{"compound": "Au1 Ca2 Pd3 Si4", "space_group": "P4̄m2", "method": "PBEsol", "cell parameter a [angstrom]": 4.208, "c lattice constant [angstrom]": 9.829}
{"compound": "BaPbHf2O6", "space_group": "Fm-3m", "method": "HSE06", "cell parameter a [angstrom]": 8.307, "theoretical density [g cm⁻³]": 9.239, "average nearest-neighbour interatomic distance [angstrom]": 2.249, "mean bond length at the Hf site for 6-fold coordination [angstrom]": 2.077}
{"compound": "NiAg7", "space_group": "Fm-3m", "system": "Cd substituting for Ag (next to 12 Ag), 1 in 28", "method": "r²SCAN", "cell parameter a [angstrom]": 8.078, "doped-site bond distance d_avg, averaged over the 12 nearest neighbours [angstrom]": 2.869, "lattice volume change on a per-atom basis [%]": 0.533}
{"compound": "L12 CrPt₃", "space_group": "Pm3̄m", "system": "As atom occupying a Cr lattice site (As_Cr), 1 in 8", "method": "r²SCAN", "cell parameter a [angstrom]": 3.906, "doped-site bond distance d_avg, averaged over the 12 nearest neighbours [angstrom]": 2.786, "lattice volume change on a per-atom basis [%]": 0.938}
{"compound": "N1 Ta3 Zn2", "space_group": "P4₁32", "system": "P atom occupying a N lattice site (P_N), 1 in 4", "method": "r²SCAN", "cell parameter a [angstrom]": 7.063, "doped-site bond distance d_avg, averaged over the 6 nearest neighbours [angstrom]": 2.361, "lattice volume change on a per-atom basis [%]": 4.886}
{"compound": "Ti5Al2N3", "space_group": "R-3m", "method": "r²SCAN", "cell parameter a [angstrom]": 2.978, "c lattice constant [angstrom]": 48.20}
{"compound": "Hf6C5", "space_group": "R-3m", "system": "Zr substituting for Hf (site 2 of 3), 1 in 18", "method": "PBEsol", "cell parameter a [angstrom]": 3.583, "c lattice constant [angstrom]": 42.12, "doped-site bond distance d_avg, averaged over the 4 nearest neighbours [angstrom]": 2.279, "lattice volume change on a per-atom basis [%]": 0.240}
{"compound": "I2 Sr1", "space_group": "R3̄m", "system": "Br atom occupying an I lattice site (Br_I) (site 2 of 2), 1 in 16", "method": "HSE06+D3", "cell parameter a [angstrom]": 4.786, "doped-site bond distance d_avg, averaged over the 3 nearest neighbours [angstrom]": 3.082, "lattice volume change on a per-atom basis [%]": -1.202}
{"compound": "Fe2 Ge3", "space_group": "P4̄c2", "method": "r²SCAN", "cell parameter a [angstrom]": 5.485, "c lattice constant [angstrom]": 8.894, "experiment": "a = 5.599, c = 8.953 Å (single crystal, 298 K, single-crystal X-ray diffraction)"}
{"compound": "O4 W1 Zn2", "space_group": "C2/c", "system": "S atom occupying an O lattice site (S_O) (3-fold site), 1 in 16", "method": "r²SCAN", "cell parameter a [angstrom]": 8.024, "length of lattice vector b [angstrom]": 11.15, "c lattice constant [angstrom]": 4.881, "doped-site bond distance d_avg, averaged over the 3 nearest neighbours [angstrom]": 2.336, "lattice volume change on a per-atom basis [%]": 5.224}
{"compound": "TiTaNb", "space_group": "P3m1", "system": "W substituting for Ti, 1 in 9", "method": "r²SCAN", "cell parameter a [angstrom]": 4.637, "c lattice constant [angstrom]": 2.841, "doped-site bond distance d_avg, averaged over the 14 nearest neighbours [angstrom]": 3.002, "lattice volume change on a per-atom basis [%]": -0.320}
{"compound": "La1 Ni1 O4 Sr1", "space_group": "I4mm", "system": "Co atom occupying a Ni lattice site (Co_Ni), 1 in 5", "method": "r²SCAN", "cell parameter a [angstrom]": 3.821, "c lattice constant [angstrom]": 12.34, "doped-site bond distance d_avg, averaged over the 6 nearest neighbours [angstrom]": 1.930, "lattice volume change on a per-atom basis [%]": -0.315}